Crystal; Symmetry; Case; Method; Remark; Result; experimental value
Y3Sc4GaN8; Pmmm; -; r2SCAN+D3(BJ); -; volume per atom 12.3 Å³/atom; -
matlockite-type LaOCl; -; -; PET-OMat-S+D3(BJ) (machine-learned potential); -; volume per atom 19.2 Å³/atom; volume = 19.46 Å³/atom (diffraction)
CuPt-ordered GaAlAs2; R3m; -; GFN1-xTB (tight binding); -; bulk modulus B0 61 GPa; -
ZrTiS4 (zirconium titanium sulfide); P-3m1, no. 164; +2% (0001) biaxial strain; PBE+D3(BJ); -; out-of-plane strain ε⊥ for the (0001) orientation -0.779 %; -
alpha-quartz GeO2; P3221, no. 154; -; MACE-MPA-0 (machine-learned potential); -; volume per atom 14.4 Å³/atom; volume = 13.54 Å³/atom (298 K, diffraction)
CaZnO2 (calcium zinc oxide); Cmmm, no. 65; -; rigid-ion Morse (force field); -; volume per atom 15.4 Å³/atom; -
Si2N2O; Cmc21; +3% biaxial strain in the (001) plane; PBE+D3(BJ); -; "strain energy Es 17.46 meV atom⁻¹; avg. in-plane stress (+ = tension) 8.046 GPa"; -
Li2TaNbO6 (lithium tantalum niobium oxide); R3, no. 146; -2% (0001) biaxial strain; PBEsol; -; volume per atom 10.2 Å³/atom; -
BiTaO4 (bismuth tantalum oxide); Cmmm, no. 65; -; GW (G₀W₀@PBE); -; calculated smallest valence-to-conduction band gap at the same k-point 2.648 eV; BiTaO4 (P-1): band gap = 3.06 eV (powder, UV-vis diffuse reflectance)
SiGe; Pmna, no. 53; -3% equibiaxial strain in (001), other strain components zero; PET-MAD-S 1.6 (machine-learned potential); -; "strain energy Es 22.99 meV atom⁻¹; avg. in-plane stress (+ = tension) -6.174 GPa"; -
InAlN2 (indium aluminum nitride); Cm, no. 8; Cm atomic arrangement with 54% mixed pairs; PBE; doubtful: it includes the strain energy of another functional's geometry; E_f -0.55 eV per atom; -
SnSi3; R3m; -; GFN1-xTB (tight binding); -; lowest q = 0 optical phonon frequency ν_opt (minus sign if imaginary) 57.50 cm⁻¹; -
V2NiGaN (vanadium nickel gallium nitride); P4/mmm, no. 123; -; PET-OMat-S (machine-learned potential); -; volume per atom 11.7 Å³/atom; -
Mn6CBi4; P63/mmc, no. 194; -; PBE; -; "cell length a 5.846 Å; unit cell dimension c 13.82 Å"; -
Sr2GeTiO6; P-3m1, no. 164; -; HSE03; -; calculated smallest valence-to-conduction band gap at the same k-point 3.904 eV; -
W-Fe compound WFe; Cmmm, no. 65; uniaxial strain ∥ [001]: +2%; PBEsol; -; "electronic density of states near the Fermi level (within about 0.4 eV) 0.800 states/eV per atom; maximum site-projected spin moment 1.968 μB; strain energy Es 4.229 meV atom⁻¹; uniaxial tensile stress (negative in compression) 5.109 GPa"; -